* rhombohedral Hf2Zr2C3N (R-3m), Pb_Hf center, 1 of 8 replaced: PBEsol density of states within about 0.4 eV of the Fermi energy 0.205 states/eV per atom
* trigonal TiOsP (P31m), He_i⁰ center, supercell of 27 atoms: PBEsol density of states within about 0.4 eV of the Fermi energy 0.553 states/eV per atom
* CaMg2 (P63/mmc), neutral Mg vacancy (12-fold site), 36-atom cell: r2SCAN density of states within about 0.4 eV of the Fermi energy 0.609 states/eV per atom
* hexagonal LiMg7 (P-6m2), Zr_Li center, 16.7% Zr doping: PBEsol (remark: doubtful: differences from other cells or methods may come from unequal k-meshes, smearings or other settings) density of states within about 0.4 eV of the Fermi energy 0.460 states/eV per atom
* cubic Ti4C3N (Pm-3m): PBE density of states within about 0.4 eV of the Fermi energy 0.246 states/eV per atom
* hexagonal MoSiC2 (P63mc), C_i⁰ center, supercell of 32 atoms: LDA density of states within about 0.4 eV of the Fermi energy 0.463 states/eV per atom
* monoclinic Mo3ReS6Se2 (Cm), Cl_S center (site 1 of 6), 16.7% Cl doping: LDA density of states within about 0.4 eV of the Fermi energy 0.200 states/eV per atom
* monoclinic HfZrTa2S8 (P2/m): AM05 density of states within about 0.4 eV of the Fermi energy 0.350 states/eV per atom
* trigonal TaCrN2 (P3m1): SCAN density of states within about 0.4 eV of the Fermi energy 0.423 states/eV per atom, spin polarization around the Fermi energy 2.94 %, maximum spin magnetic moment on a single atom 2.176 μ_B
* hcp Co (P63/mmc): r2SCAN density of states within about 0.4 eV of the Fermi energy 0.797 states/eV per atom, spin polarization around the Fermi energy -66.60 %, maximum spin magnetic moment on a single atom 1.828 μ_B; vs observed: ordered moment 1.72 μB (for Co, 0 K, neutron diffraction)
* CsCl-type RuTi, Zn_Ti center, 12.5% Zn doping: r2SCAN density of states within about 0.4 eV of the Fermi energy 0.338 states/eV per atom
* tungsten (W): PBE density of states within about 0.4 eV of the Fermi energy 0.484 states/eV per atom, Hill shear modulus 148.1 GPa, Hill-averaged Young's modulus 382.4 GPa, elastic stiffness c11 513.5 GPa, elastic stiffness c12 201.0 GPa, elastic stiffness c44 142.8 GPa; vs observed: shear modulus 150 GPa, Young's modulus 410 GPa (wire), C11 501 GPa (bcc, single crystal, 298 K), C12 204.4 GPa (single crystal, 300 K), C44 160.6 GPa (single crystal, 300 K)
* orthorhombic TiCu (Amm2), Zr_Ti center (site 3 of 3), 16.7% Zr doping: PBE density of states within about 0.4 eV of the Fermi energy 0.996 states/eV per atom
* D03 triiron silicide, As_Si center, 1 of 8 replaced: PBE density of states within about 0.4 eV of the Fermi energy 0.795 states/eV per atom, cell spin magnetic moment 35.06 μ_B, maximum spin magnetic moment on a single atom 2.389 μ_B
* IrO2 (No. 136), iridium-site bismuth, site fraction 1/8: PBEsol density of states within about 0.4 eV of the Fermi energy 0.500 states/eV per atom
* tetragonal HfNi2Si2 (I4/mmm): r²SCAN+rVV10 density of states within about 0.4 eV of the Fermi energy 0.496 states/eV per atom
* trigonal Hf2ZrC2N (P3m1), +2.4% biaxial strain in the (0001) plane: PBE density of states within about 0.4 eV of the Fermi energy 0.183 states/eV per atom
* rock-salt zirconium nitride, P_N center, 1 of 16 replaced: AM05 density of states within about 0.4 eV of the Fermi energy 0.329 states/eV per atom
* trigonal CaZn2Sb2 (P-3m1): LDA density of states within about 0.4 eV of the Fermi energy 0.052 states/eV per atom
* Sn4S7Te (P3m1): r2SCAN density of states within about 0.4 eV of the Fermi energy 0.122 states/eV per atom
* NbWS2Te2 (P-6m2): optB88-vdW density of states within about 0.4 eV of the Fermi energy 0.510 states/eV per atom
* trigonal TiNb3Al2C2 (P3m1), B_C center (next to 3 Nb and 3 Ti), 1 of 8 replaced: PBE density of states within about 0.4 eV of the Fermi energy 0.363 states/eV per atom
* hexagonal SbVSe4 (P-6m2): LDA density of states within about 0.4 eV of the Fermi energy 0.569 states/eV per atom, spin polarization around the Fermi energy -12.55 %, maximum spin magnetic moment on a single atom 0.783 μ_B
* monoclinic Nb3Al8 (C2/m), Ge_Al center (site 2 of 4), 1 of 24 replaced: PBE density of states within about 0.4 eV of the Fermi energy 0.437 states/eV per atom